Compound, Space group, Case, Method, Result, lab value
rock-salt FRb, -, using the r²SCAN-relaxed structure, QSGW, theoretical minimum direct energy gap 12.31 eV, band gap 10.4 eV
GeMnP₂, #122, -, BEEF-vdW, average volume per atom 21 Å3/atom, -
InNd₄S₉Sb, #96, -, PBE+D3, unit cell dimension a 10.061 Å; c-axis length 27.819 Å, "a = 10.072, c = 27.829 Å (293 K, diffraction)"
γ-InSe, R3m, -, vdW-DF3-opt2, formation energy -0.5 eV per atom, "formation enthalpy -118 kJ/mol (rhombohedral, 298 K)"
GdCd4O(BO3)3, Cm, on the r2SCAN structure, PBE0, theoretical minimum direct energy gap 4.51 eV, -
H₃LiO₆Se₂, #7, -, BEEF-vdW, formation energy -1.0 eV per atom, "formation enthalpy -1371.7 kJ/mol (single crystal, 298.15 K, solution calorimetry)"
sulvanite Cu₃S₄V, #215, -, DFT (PBE), average volume per atom 20 Å3/atom, volume 19.59 Å³/atom (diffraction)
γ-tungsten oxide (O₄₉W₁₈), -, -, PBE+D3, magnetic moment 0.0 Bohr magnetons per atom, -